Simulation summary

crystal & symmetry & system & theory & remark & result & measured \\
\hline
rhombohedral Al3InGaN5 & R3m, No. 160 & - & LDA & - & density 6.110 g/cm3; nearest-neighbor distance averaged over all atoms 2.062 Å; lattice constant a 2.946 Å; c 36.40 Å; mean Al-site bond distance (CN = 6) 2.041 Å & - \\
orthorhombic Zn2CdO3 & Cmc21, No. 36 & +2% biaxial strain in the (001) plane & HSE06@PBE & - & calculated direct band gap 1.834 eV & - \\
LaF3 & P-3m1 & at 12 GPa & PBEsol & - & lattice constant a 3.953 Å; c 4.458 Å; density 5.393 g/cm3; nearest-neighbor distance averaged over all atoms 2.303 Å; mean La-site bond distance (CN = 8) 2.341 Å & LaF3 (P-3c1) at ambient pressure: density = 6 g/cm³ \\
tetragonal PrNi2B2C & I4/mmm, No. 139 & -1.2% biaxial strain in the (110) plane & PBEsol & - & perpendicular strain ε_⊥ along the (110) normal 1.184 % & - \\
monoclinic SnGe3Se2Te2 & Pm, No. 6 & -1% biaxial strain in the (001) plane & rev-vdW-DF2 & - & mean atomic volume 26.2 Å3/atom & - \\
triclinic Li4Rh3CoO8 & P-1, No. 2 & - & PBE+U & - & mean atomic volume 9.6 Å3/atom & - \\
trigonal Li3AgCr2F12 & P-3, No. 147 & - & PBE+U & - & mean atomic volume 12.2 Å3/atom & - \\
hexagonal IrCu & P-6m2, No. 187 & - & PBEsol & - & bulk modulus B_0 267 GPa & - \\
monoclinic CaCuF3 & P2/m, No. 10 & - & GW (G₀W₀@LDA) & - & calculated band gap E_g 5.02 eV & - \\
hexagonal BN & - & -2% biaxial strain in the (0001) plane & LDA (VWN) & - & calculated band gap E_g 3.51 eV & unstrained BN (hexagonal (α-BN), P63/mmc): band gap = 6.0 eV (approximate) \\
β-Sn & I41/amd, No. 141 & +3% biaxial strain in the (001) plane & PBEsol & - & mean atomic volume 27.8 Å3/atom & unstrained Sn (I41/amd): volume = 27.06 Å³/atom (298 K, diffraction) \\
NiAg & Cmmm & - & PBEsol & - & mean atomic volume 13.7 Å3/atom & - \\
tetragonal YBa2TaO6 & P4/mmm, No. 123 & at 12 GPa & HSE06@PBE & - & calculated direct band gap 2.303 eV & YBa2TaO6 (Fm-3m) at ambient pressure: band gap = 4.6 eV (powder, diffuse reflectance) \\
hexagonal YCo5 & P6/mmm, No. 191 & - & rev-vdW-DF2 & - & calculated band gap E_g 0.00 eV & - \\
monoclinic VWSi4 & C2/m, No. 12 & +1% uniaxial strain along [010] & PBEsol & - & DOS within ~0.2 eV of E_F 0.326 states/eV per atom; E_strain 0.972 meV atom⁻¹; axial stress under uniaxial loading (tensile positive) 2.495 GPa & - \\
cubic ErGa3 & Pm-3m, No. 221 & - & r²SCAN & - & net spin moment 0.68 μB per atom & - \\
La4Mn3FeSi4 & Pmm2 & - & PBEsol & - & formation enthalpy -0.54 eV atom⁻¹ & - \\
trigonal GeSn5 & P3m1, No. 156 & -3% uniaxial strain along [0001] & PBEsol & - & mean atomic volume 32.3 Å3/atom & - \\
tetragonal GaBP2 & P-4m2, No. 115 & - & PBE & - & lowest ω_opt(Γ) (< 0 if imaginary) 167.9 1/cm & - \\
monoclinic BaSnN2C2S2Cl2 & Pm, No. 6 & - & PBEsol & - & lattice constant a 5.780 Å; unit cell dimension b 4.341 Å; c 8.632 Å; density 3.452 g/cm3; nearest-neighbor distance averaged over all atoms 1.900 Å; cell angle beta (conventional cell) 100.3 degrees & - \\
1H-CaAlSi & P-6m2 & +1.5% biaxial strain in the (0001) plane & PBE+rVV10L & - & lowest ω_opt(Γ) (< 0 if imaginary) 110.9 1/cm & - \\
tetragonal MnO2 & P42/mnm, No. 136 & on the lattice of PtO2 & LDA & - & net spin moment 1.00 μB per atom & - \\
rutile TiO2 & P42/mnm & -1.5% biaxial strain in the (100) plane & rigid-ion Morse (force field) & - & E_strain 6.266 meV atom⁻¹; ⟨σ_∥⟩ (tension positive) -6.468 GPa & - \\
tetragonal Pb2TiNbO6 & P4/mmm, No. 123 & - & r2SCAN+rVV10 & doubtful: it includes the strain energy of another functional's geometry & formation enthalpy -2.44 eV atom⁻¹ & - \\